With r²SCAN, we obtain for Ti2V2C3 (R3m, #160) (biaxially strained by -1% in the (0001) plane) a strain normal to the (0001) plane of 0.569 %.
With MACE-MPA-0 (machine-learned potential), we obtain for NiAg6Al (P4/mmm, #123) a lowest optical phonon at the zone centre (negative if imaginary) of 75.94 cm⁻¹.
With PBEsol, we obtain for Rb2LiNiF6 (Fm-3m) a volume of 13.2 Å³/atom.
With PBEsol, we obtain for CoPdSi4 (P4/mmm, #123) a formation energy of -0.46 eV/atom.
With LAK, we obtain for La2PdZnSb2O2 (P-4m2, #115) (lattice parameters set to La2PdZnAs2O2 values) a density of states within about 0.2 eV of the Fermi level of 0.390 states/eV per atom.
With GW (G0W0 from PBE), we obtain for SiO2 (P6222) (+2.4% uniaxial strain along [0001]) a calculated smallest direct gap of 8.816 eV. In the lab, unstrained SiO2 (P42/mnm) shows an optical gap of 8.75 eV (single crystal, 290 K, optical absorption threshold).
With MGGAC, we obtain for Nb15Co (Cmmm, #65) (under uniaxial strain of +1.6% in the [010] direction) a density of states within about 0.4 eV of the Fermi level of 1.130 states/eV per atom.
Calculations on TaCo2Al5 (I4/mmm, #139) (at 6 GPa) with LDA yield a volume of 12.7 Å³/atom.
With AM05, we obtain for spinel Ni2GeO4 (at 2.5 GPa) a magnetic moment of 0.57 μB/atom.
With r²SCAN, we obtain for Cu2Fe5Pd (Imm2, #44) a magnetic moment of 1.79 μB/atom.
With r2SCAN+SOC, we obtain for ZrAu4 (I4/m, #87) (biaxially strained by -1% in the (001) plane) a density of states within about 0.2 eV of the Fermi level of 0.364 states/eV per atom, an energy relative to the unstrained cell of 0.924 meV/atom and a mean in-plane stress, positive in tension of -0.804 GPa.
Calculations on Pd2NiSn4 (R-3m, #166) with HSE06 yield a density of states within about 0.2 eV of the Fermi level of 0.289 states/eV per atom.
With HSE06, we obtain for AuBiTe (C2/c, #15) (biaxially strained by +1.6% in the (001) plane) a longest distance from Au to its first shell of neighbours of 3.438 Å and a strain normal to the (001) plane of -0.411 %.
Calculations on CdSbTe2Cl (C2/m, #12) with MACE-MPA-0 (machine-learned potential) yield a bulk modulus of 15 GPa.
Calculations on NbSi7C8 (P3m1, #156) with HSE06 yield a calculated band gap of 0.00 eV.
Calculations on ScBi2Sb (Cmc2_1, #36) with MACE-MPA-0 (machine-learned potential) (remark: doubtful: it relaxed to a cell whose proportions differ from the given one's by over 8%; without LO-TO splitting) yield a highest zone-center phonon of 173 cm-1.
With PET-MAD-S 1.6+D3(BJ) (machine-learned potential), we obtain for Rn (Im-3m, #229) (at 3 GPa) a volume of 49.1 Å³/atom.
Calculations on Cu2SnS2Te (Imm2, #44) with PBEsol+D3(BJ)-ATM yield a formation energy of -0.28 eV/atom.
Calculations on Sc2ZrIn (P4/mmm, #123) with PET-OMat-S (machine-learned potential) yield a formation energy of -0.25 eV/atom.
With PBEsol, we obtain for BaAl2GeO6 (R-3, #148) a bulk modulus of 118 GPa.
With SevenNet-0 (machine-learned potential), we obtain for BaBiSbO6 (P312, #149) a shear modulus (Hill average) of 30.11 GPa, a Young's modulus (Hill average) of 78.52 GPa, an elastic constant C11 of 147.2 GPa, an elastic constant C12 of 72.04 GPa, an elastic constant C13 of 40.58 GPa and an elastic constant C33 of 66.37 GPa.
Calculations on CH7N7O4 (Pc) (at 1.5 GPa) with r2SCAN+D3(BJ) yield a calculated band gap of 2.31 eV.
Calculations on AlInCl6 (C2/c) with rev-vdW-DF2 yield a density of 3.018 g/cm³, a mean distance to the nearest neighbour of 2.411 Å, a lattice constant a of 11.96 Å, a lattice constant b of 10.82 Å, a lattice constant c of 6.116 Å and a β of the conventional cell of 99.70 °.
Calculations on La2Au6Al (P-3m1, #164) (under uniaxial strain of +1.6% in the [0001] direction) with HSE06 (remark: doubtful) yield an energy relative to the unstrained cell of 1.173 meV/atom.